Simulation summary

Ca3SbBrCl2 (P4/mmm, no. 123) by GGA-PBEsol → computed bandgap energy 1.54 eV
Cr2Fe (Cmcm) by GGA-PBEsol → computed bandgap energy 0.00 eV
Ag3Co3Se5S (Cm, no. 8) by HSE → computed bandgap energy 0.68 eV
Rb2PdC2 (P-3m1, no. 164), constrained to the K2PdC2 lattice by HSE → computed bandgap energy 2.62 eV; vs experiment: Rb2PdC2 (P-3m1): optical gap = 2.77 eV (at the absorption edge's inflection point, at an unstated temperature, by diffuse reflectance, on a powder)
CdSn2Se2Te (P3m1, no. 156), (0001) biaxial strain, ε = +1.5% by HISS+SOC → computed bandgap energy 0.42 eV
barium platinate (Cmcm, no. 63) by MVS → computed bandgap energy 1.44 eV
NbPd4 (I4/m, no. 87), (001) biaxial strain, ε = -0.5% by r²SCAN-L → computed bandgap energy 0.00 eV
FeCoGe4 (Cmmm) by HSE → computed bandgap energy 0.00 eV
ScAlN2 (P4/nmm, no. 129), at p = 3 GPa by HSE → computed bandgap energy 1.26 eV
HfFe5 (F-43m, no. 216), at p = 2.5 GPa by HSE → computed bandgap energy 0.00 eV
Cs2NaTa3O9 (P-3m1, no. 164) by MN15-L → computed bandgap energy 2.67 eV
calcite-type scandium orthoborate (R-3c, no. 167) by B3LYP → computed bandgap energy 6.57 eV
tungsten(IV) oxide (Fm-3m, no. 225) by SOGGA → computed bandgap energy 0.00 eV
Fr2PtH2 (I4/mmm) by r²SCAN → computed bandgap energy 1.57 eV
In2C3N6 (C2/m, no. 12) by optB88-vdW → computed bandgap energy 0.93 eV
FeCo2Pb (Fm-3m, no. 225), constrained to the FeCo2Ge lattice by PBEsol+DMFT → computed bandgap energy 0.00 eV
InAl2PAs2 (Imm2, no. 44), at p = 4 GPa by TPSSh → computed bandgap energy 2.03 eV
Zn4Cu2Ga (I4/mmm, no. 139) by HSEsol → computed bandgap energy 0.00 eV
CuBS2 (I-42d, no. 122), (100) biaxial strain, ε = +2.25% by WC → computed bandgap energy 1.79 eV; vs experiment: CuBS2 (I-42d): optical gap = 3.61 eV (at an unstated temperature, by diffuse reflectance, on a powder)
Au2SiS3 (Cc, no. 9) by optB88-vdW → computed bandgap energy 1.43 eV
MgSnO2 (I4mm, no. 107) by GW (G0W0 from r²SCAN) → computed bandgap energy 3.30 eV
GaAl2N3 (P-3m1, no. 164), under +1.2% shear between [0001] and [1-100] by HSE → computed bandgap energy 4.20 eV; vs experiment: GaAl2N3 (alloy, P63mc): band gap = 4.87 eV (film, optical transmittance and reflectance)
In2Al3As4Sb (R3m, no. 160) by optB88-vdW → computed bandgap energy 0.23 eV
Ti4MgCd (Cmmm, no. 65) by MS-B86bl → computed bandgap energy 0.00 eV